{"compound": "ZrNiSi2", "space_group": "Pmm2", "method": "SCAN", "electronic DOS in a window of about ±0.4 eV centered on the Fermi energy [states/eV per atom]": 0.375}
{"compound": "gold(III) selenide", "space_group": "Fdd2", "method": "SevenNet-0 (machine-learned potential)", "remark": "doubtful: it relaxed to a cell whose proportions differ from the given one's by over 8%; without LO-TO splitting", "highest Γ-point phonon frequency [cm^-1]": 183}
{"compound": "boron arsenide", "system": "ultrathin sheet", "method": "PET-OMat-S+D3(BJ) (machine-learned potential)", "remark": "without LO-TO splitting", "highest Γ-point phonon frequency [cm^-1]": 817}
{"compound": "hexagonal molybdenum ditelluride", "method": "GW (G0W0@LDA)", "computed lowest direct bandgap [eV]": 1.344, "measured": "smallest direct gap = 1.03 eV (room-temperature photoluminescence)"}